First-principles data

## YGa3Al2 (P-3m1), (11-20) surface, 4.5 Å film
r2SCAN+SOC results
electron work function: 4.12 eV

## NiScNO (Pmmm), neutral vacancy on the Sc sublattice, 32-atom cell
HISS results
remark: doubtful
maximum local spin moment: 1.699 Bohr magnetons

## CsRbAu2 (Amm2), (110) surface, 12.1 Å film
GGA-PBEsol results
calculated minimum direct band gap: 0.423 eV

## ZnPd$_{4}$Sc$_{5}$(110) surface (P4/mmm), 9.2 Å film
r²SCAN results
surface energy per unit area: 1.31 J m-2

## La2NiGaSi2 (Imm2), (010) surface, 4.2 Å film
GGA-PBEsol results
electronic density of states near the Fermi level (within about 0.2 eV): 0.761 states/eV per atom

## ZnHgCd$_{2}$Te$_{4}$ (Pm), neutral vacancy on the Te sublattice (next to 3 Cd and 1 Zn), 32-atom cell, from the pure elements
LDA results
remark: doubtful: it includes the strain energy of another functional's geometry
ΔE$_{f}$: 2.81 eV

## ordered SrGa$_{1.5}$Al$_{2.5}$ (C222), Ni on the Al site (site 2 of 4), 1 in 15
GGA-PBEsol results
electronic density of states near the Fermi level (within about 0.4 eV): 0.269 states/eV per atom

## Ni$_{8}$PtCoMn$_{2}$ (P2/m), neutral antisite Ni on the Mn sublattice, 24-atom cell
HSE results
electronic density of states near the Fermi level (within about 0.4 eV): 0.269 states/eV per atom
degree of spin polarisation around E$_{F}$: -16.39 %
total magnetic moment per cell: 29.84 Bohr magnetons
maximum local spin moment: 3.865 Bohr magnetons

## FeSr$_{3}$N$_{3}$ (P6$_{3}$/m), neutral vacancy on the Fe sublattice, 28-atom cell
PBEsol+DMFT results
maximum long-time d-shell magnetic moment in the paramagnetic phase: 1.995 Bohr magnetons
largest instantaneous d-shell magnetic moment: 2.419 Bohr magnetons

## KBH$_{4}$ (P4$_{2}$/nmc)
LDA results
calculated band gap: 5.38 eV

## In$_{3}$SbS$_{6}$ (P2$_{1}$/m)
r²SCAN results
conduction-band effective mass: 0.48 m_0

## CsCl$_{2}$ (I4/mmm), neutral vacancy on the Cl sublattice (6-fold site), 30-atom cell, Cl-rich
r²SCAN results
ΔE$_{f}$: 1.07 eV

## antiperovskite InLa$_{3}$O (Pm$\bar{3}$m)
r²SCAN results
electronic density of states near the Fermi level (within about 0.4 eV): 0.669 states/eV per atom

## MoZrW$_{2}$S$_{8}$ (Pmm2)
r2SCAN+rVV10 results
volume per atom: 19.0 Å³/atom

## Ti$_{2}$CPb (C2/m)
BEEF-vdW results
electronic density of states near the Fermi level (within about 0.4 eV): 0.652 states/eV per atom

## wurtzite ZnTe (P63mc)
DD-r2SCANH results
calculated largest gap near E$_{F}$: 2.621 eV
calculated E$_{LUMO}$ − E$_{HOMO}$: 2.621 eV
measured: ZnTe (P63mc): band gap = 2.3 eV (nanostructure, micro-photoluminescence of single nanowires at room temperature)

## Co$_{2}$YSiP (I4mm), Fe on the Co site, 1 in 10
PET-OMat-S (machine-learned potential) results
substitution energy E$_{sub}$: 0.13 eV

## Mo$_{2}$Ti$_{2}$S$_{7}$Te (P3m1)
PBEsol+DMFT results
maximum long-time d-shell magnetic moment in the paramagnetic phase: 0.312 Bohr magnetons
largest instantaneous d-shell magnetic moment: 1.738 Bohr magnetons

## CrHf$_{2}$Si$_{2}$(100) surface (P4/mbm), 16.0 Å film
SOGGA results
electron work function: 3.81 eV

## LaNi3PtGa6 (Amm2)
r²SCAN results
electronic density of states near the Fermi level (within about 0.4 eV): 0.382 states/eV per atom
mixing energy relative to LaPt$_{4}$Ga$_{6}$ and LaNi$_{4}$Ga$_{6}$ in the P$\bar{6}$m2 structure: -2.334 meV/atom

## InAuNiRh (F$\bar{4}$3m)
MGGAC results
electronic density of states near the Fermi level (within about 0.4 eV): 0.554 states/eV per atom

## InCuPdHf(110) surface (F$\bar{4}$3m), 6.8 Å film
GGA-PBEsol results
electron work function: 4.35 eV

## MgV2ZrO6 (R3), Sn substituting for V (site 1 of 2), 1 in 8
BLYP results
total magnetic moment per cell: 15 Bohr magnetons
maximum local spin moment: 1.988 Bohr magnetons

## Zn$_{4}$PdBa$_{2}$Ge$_{3}$ (C222)
HSE results
electronic density of states near the Fermi level (within about 0.4 eV): 0.202 states/eV per atom

## In$_{3}$CuCa$_{3}$Si$_{2}$(10$\bar{1}$0) surface (P$\bar{6}$2m), 18.7 Å film
r2SCAN+D3(BJ) results
electronic density of states near the Fermi level (within about 0.2 eV): 0.292 states/eV per atom

## Ni$_{2}$FeMn$_{3}$(110) surface (P4/mmm), 8.1 Å film
r²SCAN results
remark: doubtful
electron work function: 4.47 eV

## AlGa$_{4}$AsSb$_{4}$(010) surface (Cm), 6.4 Å film
GGA-PBEsol results
electron work function: 4.78 eV

## MgK$_{2}$GeSe$_{4}$, (100)-oriented film, about 12 Å thick (on the ordered crystal's own axes), with Te for the outermost Se
HSEsol results
calculated minimum direct band gap: 2.504 eV

## Ga$_{2}$InTe$_{3}$, neutral antisite Ga on the Te sublattice (site 6 of 6) in a sheet, 36-atom cell
HSE03 results
remark: doubtful
calculated largest gap near E$_{F}$: 0.342 eV
calculated E$_{LUMO}$ − E$_{HOMO}$: 0.342 eV
total magnetic moment per cell: 1 Bohr magnetons

## Ga6Te5Se, sheet
r²SCAN results
unit cell dimension a: 4.049 Å
lattice parameter b: 23.39 Å
separation of the outermost nuclei along the surface normal: 5.216 Å

## hexagonal WSi2 (P6222), Ru substituting for Si, 16.7% Ru
GGA-PBEsol results
calculated E$_{LUMO}$ − E$_{HOMO}$: 0.000 eV

## Rh$_{4}$RuHf$_{5}$(110) surface (P4/mmm), 4.6 Å film
r²SCAN results
calculated band gap: 0.00 eV